Computed values

hybrid DFT (HSE06) run on In4AlAs4Sb in R3m finished: atomic volume = 28.6 Å^3/atom
DFT (r2SCAN) run on Ti3CrN4 in Pm-3m finished: atomic volume = 9.3 Å^3/atom
r2SCAN+D3(BJ)-ATM run on Sc2O in I41/amd finished: atomic volume = 15.3 Å^3/atom
DFT (LDA) run on AgGaSe2O8 in C2/m finished: atomic volume = 12.6 Å^3/atom
DFT-PBEsol run on K2PtS2 in Immm finished: atomic volume = 23.6 Å^3/atom [experiment: volume 23.82 Å³/atom (diffraction)]
hybrid DFT (HSE06) run on La3YBi4 in Cmmm finished: atomic volume = 35.2 Å^3/atom
MACE-MPA-0 (machine-learned potential) run on Zr2Ti2PbGa in I4mm finished: atomic volume = 20.5 Å^3/atom
DFT-PBEsol run on TiAl3-type Pd3In in I4/mmm, +2.25% [110] uniaxial strain finished: atomic volume = 15.7 Å^3/atom
r2SCAN+SOC run on In2AlNSb2 in I-4m2 finished: atomic volume = 25.6 Å^3/atom
hybrid DFT (HSE06) run on SrBi2O6 in P-31m, +3% isotropic strain within the (10-10) plane finished: atomic volume = 16.5 Å^3/atom [experiment: unstrained SrBi2O6 (P-31m): volume 15.77 Å³/atom (diffraction)]
DFT (r2SCAN) run on hafnium oxysulfide in P4/nmm finished: atomic volume = 13.3 Å^3/atom
r2SCAN-L run on InBi in F-43m finished: atomic volume = 39.4 Å^3/atom [experiment: InBi (P4/nmm): volume 29.88 Å³/atom (diffraction)]